| Crystal | Space group | measured | Functional | Remark | Result |
|---|---|---|---|---|---|
| CrTi2O5 | P-1 | CrTi2O5 (C2/c): volume = 10.37 Å³/atom (diffraction) | r²SCAN+U | - | cell volume per atom 10.6 Å³ per atom |
| CuB₂O₄(101) surface | I4̄, no. 82 | - | r²SCAN+U | may be polar | specific surface energy 0.98 J/m² |